Computed values

1. RuB2 (space group Pmmn), -0.8% uniaxial strain along [100]: LDA calculated E_g 0.0 eV [expt.: unstrained RuB2 (orthorhombic layered, puckered boron honeycomb, Pmmn): band gap 0 eV (metallic, no gap)]
2. PbTiO₃ (space group Amm2, No. 38): PBEsol+U calculated E_g 2.1 eV
3. In₆NP₃Sb₂ (space group P3m1, No. 156): PBE atomic volume 28 Å^3/atom
4. Ag₆InSn (space group P4/mmm, No. 123), -4.5% (001) biaxial strain, out-of-plane dimension fixed: LDA electronic DOS in a window of about ±0.2 eV centered on the Fermi energy 0.287 states/eV per atom
5. ZnSn₃O₄ (space group P4mm, No. 99), pressurized to 1 GPa: rev-vdW-DF2 directionally averaged hole effective mass (harmonic mean) 0.953 m₀
6. Ti2VPt (space group Fm-3m): PBEsol theoretical density 9.693 g/cm3, mean nearest-neighbour distance 2.669 Å, unit cell dimension a 6.164 Å, average V-site bond length (8 nearest neighbors) 2.669 Å
7. MoS₃, isolated sheet, under an in-plane biaxial strain of +1%: PBEsol VBM depth below vacuum 6.1 eV
8. HfZrSi₂O₈ (space group I4̄m2, No. 119), biaxial ε_∥ = -0.5%, (110) plane: PBE unit cell dimension a 6.652 Å, c lattice constant 5.988 Å, theoretical density 5.690 g/cm3, mean nearest-neighbour distance 1.721 Å, shortest bond length from Hf to its first coordination sphere 2.135 Å, longest Hf–X distance (X = first-shell neighbor) 2.261 Å
9. Sn2S3Se (space group Imm2), +2.4% uniaxial strain along [100], other dimensions held: r²SCAN (remark: doubtful) directionally averaged hole effective mass (harmonic mean) 0.946 m₀
10. Ge₃SiO₈ (space group C2/m, No. 12): HSE06 calculated E_g^dir 4.300 eV
11. BaCaSn₂O₆ (space group P4/mmm, No. 123): vdW-DF-cx calculated E_g 1.0 eV
12. Si₃C₂ (space group Imm2, No. 44): PBE unit cell dimension a 2.854 Å, cell parameter along the b axis 2.885 Å, c lattice constant 29.80 Å, theoretical density 2.931 g/cm3, mean nearest-neighbour distance 1.971 Å, shortest bond length from Si to its first coordination sphere 1.831 Å